DFT results

In the lab, unstrained LaSeF (P63/mmc) shows a band gap of 2.81 eV (powder, diffuse reflectance). With HSE06@PBE, we obtain for LaSeF in P63/mmc (-1% biaxial strain in the (0001) plane) a calculated direct band gap of 2.819 eV.

With DFT (PBEsol), we obtain for Y₂C₃N₆ in C2/m a volume per atom of 12.5 Å3/atom.